At the r²SCAN level, BaBiHMg (#156) shows a calculated largest eigenvalue gap in the neighborhood of the Fermi level of 1.889 eV and a calculated highest occupied to lowest unoccupied eigenvalue gap of 1.889 eV. According to HSE06, BaGa₂In₂O₁₀Sr₃ (#1) has a calculated E_gap of 3.07 eV. According to GGA-PBEsol, the (112̄0) facet of BGaP₂ (#156) (7.0 Å slab) has a calculated E_gap of 1.06 eV. At the r²SCAN level, Al₂Ga₂MgO₈Zn (#44) shows an a of 5.765 Å, a length of lattice vector b of 5.845 Å and a cell length c of 8.233 Å. According to HSE12, the (112̄0) facet of In₅N₄P (#160) (5.4 Å slab) has a calculated minimum direct band gap of 1.577 eV. At the r2SCAN+SOC level, an In-for-B substitution (In_B) in AlBGa₂N₄ (#111) (1 of 4 replaced) shows an energy of substitution of 1.18 eV. At the LDA level, α-BiB3O6 (C2) shows a calculated E_gap of 3.79 eV. Experiment gives it a band gap of 4.55 eV (single crystal). According to SCAN+rVV10, GeNb₂O₆ (#9) has a calculated largest eigenvalue gap in the neighborhood of the Fermi level of 2.223 eV and a calculated highest occupied to lowest unoccupied eigenvalue gap of 2.223 eV. According to r2SCAN+D3(BJ)-ATM, a neutral Zn monovacancy (V_Zn) (site 6 of 6) in MgS₆SeZn₆ (#160) (supercell of 42 atoms) (remark: doubtful: the moment doesn't fit the electron count, so bands are partly filled on this k-mesh) has a net μ_spin per cell of 1.75 μ_B and a largest local spin magnetic moment μ_spin of 0.292 μ_B. At the GGA-PBEsol level, a neutral Co interstitial in BaOsCoO6 (P312) (27-atom cell, from the pure elements) shows an E_f of -0.41 eV. According to r2SCAN+rVV10, a Co-for-Ni substitution (Co_Ni) in Ba₃NiO₄ (#167) (1 of 4 replaced) (remark: doubtful: the run may have ended in a false, metastable or unconverged electronic or spin state) has a calculated largest eigenvalue gap in the neighborhood of the Fermi level of 1.107 eV and a calculated highest occupied to lowest unoccupied eigenvalue gap of 0.000 eV. According to r²SCAN, neutral antisite Se on the S sublattice (Se_S) in IrLa₄SSe₂ (#10) (supercell of 32 atoms) has an average outward displacement of the defect's nearest neighbors of 0.051 Å and a max. displacement of host atoms of 0.059 Å. At the MACE-MPA-0 (machine-learned potential) level, neutral antisite Y on the Ge sublattice (Y_Ge) (site 2 of 3) in Cu₃GaGe₄Y₂ (#115) (30-atom supercell, elemental reference states) shows an E_f of 1.06 eV. According to vdW-DF3-opt1, an As-for-N substitution (As_N) in copper palladium nitride (#221) (1 of 7 replaced) (remark: doubtful: it includes the strain energy of another functional's geometry) has an energy of substitution of 1.46 eV. According to r2SCAN+rVV10, a neutral Te monovacancy (V_Te) (site 2 of 3) in MoS₅Te₃W₃ (#6) (supercell of 24 atoms) has a calculated largest eigenvalue gap in the neighborhood of the Fermi level of 0.220 eV and a calculated highest occupied to lowest unoccupied eigenvalue gap of 0.000 eV. At the r2SCAN+rVV10 level, CsCrSe2 (R3m) shows a volume per atom of 25.9 Å^3/atom.